- Ba2TaO4 [I4/mmm]: MACE-MPA-0 (machine-learned potential) cell volume per atom 17 Å³ per atom
- MgLa2CrO6 [R-3], (0001) in-plane biaxial strain of -0.8%: DFT-r2SCAN lattice strain Δd/d0 of the (0001) planes 0.551 %
- C7H9NO2S [P1], (100) in-plane biaxial strain of +0.75%: HSE06+D3(BJ) calculated Eg (direct) 5.153 eV
- TaVS2Se2 [R3m], in the unit cell of TaMoS2Se2: rev-vdW-DF2 net magnetization 0.1 μ_B/atom
- C26H10F4S4 [P21/c], P = 0.5 GPa: r²SCAN+D3(BJ) harmonic mean of the directional hole effective masses 4.558 mₑ
- LiTaIrAl [F-43m]: DFT-HSE06 cell volume per atom 14 Å³ per atom
- BaGe2 [P6/mmm]: OFR2 formation energy per atom -0.5 eV atom⁻¹
- Lu3ZnN [P4/mmm]: WC cell volume per atom 18 Å³ per atom
- Y4PdGa3 [Imm2]: HISS calculated electronic band gap 0.0 eV
- RuCu3Al6 [P3m1]: DFT-HSE06 density of states within about 0.2 eV of the Fermi energy 0.168 states/eV per atom
- Li4Zn3 [I4/mmm], in the unit cell of Ag4Zn3: DFT (LDA) density of states within about 0.2 eV of the Fermi energy 0.328 states/eV per atom
- RbK2Yb3S6 [C2/m]: SevenNet-l3i5 (machine-learned potential) lowest ω_opt(Γ) (< 0 if imaginary) 48.49 1/cm
- SrOsF6 [R-3m]: SevenNet-0 (machine-learned potential) formation energy per atom -2.5 eV atom⁻¹
- CaF2-type NiSi2, (001) in-plane biaxial strain of -0.75%: GFN1-xTB (tight binding) cell volume per atom 15 Å³ per atom [expt.: unstrained NiSi2 (Fm-3m): volume = 13.17 Å³/atom (diffraction)]
- C2N2S [Cmce]: DFT (LDA) cell volume per atom 17 Å³ per atom [expt.: C2N2S (Pbca): volume = 18.88 Å³/atom (diffraction)]
- GaInO3 [P2/m]: DFT-PBEsol formation energy per atom -1.5 eV atom⁻¹
- Re2Sn2S7Se [P3m1]: r²SCAN+rVV10 D_calc 5.853 g/cm3, mean NN distance 2.507 Å, unit-cell parameter a 3.593 Å, lattice parameter c 23.17 Å, ⟨d⟩ from the Re site to its 6 NNs 2.474 Å
- Na3Eu3Sb2Bi [P-62m]: PET-OMat-S (machine-learned potential) formation energy per atom -0.8 eV atom⁻¹
- NbNi2 [Immm], +2.4% shear, axes [001] and [100]: r²SCAN+rVV10 calculated electronic band gap 0.0 eV
- PNO2F6 [C2/m], P = 0.5 GPa: DFT (LDA) (remark: doubtful) harmonic mean of the directional hole effective masses 5.438 mₑ
- gamma-TiAl [P4/mmm], uniaxial strain ∥ [110]: +2.25%: r²SCAN+rVV10 cell volume per atom 16 Å³ per atom
- C10H2F2O2S2 [C2/c]: rVV10 lowest ω_opt(Γ) (< 0 if imaginary) 21.13 1/cm
- SiSn [Pnnm]: SevenNet-0 (machine-learned potential) bulk elastic modulus 52 GPa
- NbS2 [P63/mmc], uniaxial strain ∥ [11-20]: -2%: HSE06+D3(BJ) calculated electronic band gap 0.0 eV [expt.: unstrained NbS2 (2H, P63/mmc): band gap = 0 eV (a metal, no gap)]
- Sc3SnO2 [P63/mmc]: DFT-r2SCAN elastic modulus C33 219.7 GPa, elastic modulus C44 86.08 GPa, Hill-averaged Poisson ratio 0.241, longitudinal sound velocity vl (polycrystalline) 6.641 km/s, polycrystalline transverse sound velocity 3.877 km/s, elastic-constant Debye temperature TD 522.6 K
- RhPdIn2 [P4/mmm], initialized in form 1 of P4/mmm: DFT-PBEsol calculated electronic band gap 0.0 eV
- MgCdSeTe [R3m]: DFT-r2SCAN calculated Eg (direct) 1.515 eV
- NiAs-type PdTe, +0.75% shear, axes [1-100] and [0001]: DFT-PBEsol lowest ω_opt(Γ) (< 0 if imaginary) 77.85 1/cm
- CrNi3 [P63/mmc]: DFT-PBEsol (remark: not the ground state) formation energy per atom 0.0 eV atom⁻¹
- B2 TaRu [Pm-3m], P = 3 GPa: DFT-PBEsol cell volume per atom 15 Å³ per atom [expt.: TaRu (Pm-3m) at ambient pressure: volume = 16.19 Å³/atom (diffraction)]
- RuCo3Ni [R3m]: DFT-r2SCAN (remark: doubtful: it includes the strain energy of another functional's geometry) formation energy per atom 0.1 eV atom⁻¹
- MoP2 [C2/m], -1.2% uniaxial strain along [001]: rev-vdW-DF2 density of states within about 0.2 eV of the Fermi energy 0.270 states/eV per atom